Task: estimate the DFT (LDA) result for SnSi5C4Ge2 (space group P3m1).
Answer: computed energy gap 0.00 eV

Q: What does DFT-PBE give for C2Si (space group P3m1)?
A: The computed energy gap is 1.30 eV.

Task: estimate the PBE+U result for InCrO3 (space group Pna21) (FM state).
Answer: computed energy gap 1.69 eV

Task: estimate the vdW-DF-C09 result for HfTiNbN3 (space group Imm2).
Answer: computed energy gap 0.00 eV

Q: What does optB88-vdW give for Cu2ZnGeTe4 (space group I-42m) (+2.4% biaxial strain in the (001) plane, other dimensions held)?
A: The computed energy gap is 0.00 eV.

Q: What does B3LYP give for In2PSb (space group P3m1) (+0.5% uniaxial deformation along [0001]) (remark: doubtful: the k-mesh, or the interpolation on it, may be too coarse)?
A: The computed energy gap is 0.53 eV.

Q: What does rev-vdW-DF2 give for Mn2BiP2 (space group P63/mmc)?
A: The computed energy gap is 0.00 eV.

Q: What does AM05 give for TiTaN2 (space group P4/mmm) (+2% biaxial strain in the (001) plane)?
A: The computed energy gap is 0.00 eV.

Experiment gives unstrained SiO2 (quartz, P3121) a band gap of 9.0 eV (approximate).
Q: What does DFT-PBE give for quartz (silica) (space group P3121) ((0001) plane strained biaxially by +2%)?
A: The computed energy gap is 5.55 eV.

Task: estimate the revTPSS result for Sn2HfSiO8 (space group Cmm2).
Answer: computed energy gap 2.20 eV

Q: What does DFT (LDA) give for Ta3Zr2NbN3 (space group Cm) (+1.5% biaxial strain in the (001) plane)?
A: The computed energy gap is 0.00 eV.

Q: What does rev-vdW-DF2 give for MgTl2C2 (space group P-3m1)?
A: The computed energy gap is 0.00 eV.

In experiments on unstrained TiO2 (rutile, P42/mnm), the band gap is 3.0 eV (direct).
Task: estimate the PBE0 result for TiO2 (space group P42/mnm) (on the lattice of GeO2).
Answer: computed energy gap 4.23 eV

Task: estimate the HSE06@PBE result for GaIn3O6 (space group Pm) (+2% uniaxial deformation along [100]).
Answer: computed energy gap 2.35 eV

Q: What does DFT (r2SCAN) give for AlGaB4N6 (space group Pm) ((001) plane strained biaxially by -1%)?
A: The computed energy gap is 3.21 eV.

Q: What does HSE06@PBE give for HZO (space group C2/m) ((010) plane strained biaxially by +1%)?
A: The computed energy gap is 5.35 eV.

Q: What does DFT-PBEsol give for Ba2LaSbO6 (space group C2/m) (under 6 GPa)?
A: The computed energy gap is 4.26 eV.

When unstrained CuCl (γ) is measured, the band gap is 3.4 eV (direct).
Task: estimate the DFT-PBE result for CuCl (space group P63mc) (on the lattice of CuBr).
Answer: computed energy gap 0.31 eV

In the lab, unstrained Ga2O3 (monoclinic beta, C2/m) shows a band gap of 4.56 eV (ceramic, UV-vis absorption).
Task: estimate the DFT-PBEsol result for Ga2O3 (space group Pbcn) (-2.4% biaxial strain in the (001) plane).
Answer: computed energy gap 2.64 eV

Q: What does DFT (LDA) give for AlBN2 (space group P3m1) ((0001) plane strained biaxially by -3.6%)?
A: The computed energy gap is 3.43 eV.

Task: estimate the DFT (LDA) result for Ga2B2N3As (space group Pmm2) (under 8 GPa).
Answer: computed energy gap 0.66 eV

Task: estimate the HSE06@PBE result for HfWO5 (space group I4mm) (under 3 GPa).
Answer: computed energy gap 3.32 eV

In experiments on MnBr2 (P-3m1), the band gap is 5.1 eV (film, 2 layers, 1.7 K, scanning tunnelling spectroscopy).
Task: estimate the DFT-PBE result for manganese bromide (space group C2/m) ([010]–[001] shear strain: +3%).
Answer: computed energy gap 1.66 eV

Task: estimate the revPBE result for Pb2GeSe3 (space group P-3m1) (17% unlike-species pairs, P-3m1 ordering).
Answer: computed energy gap 0.00 eV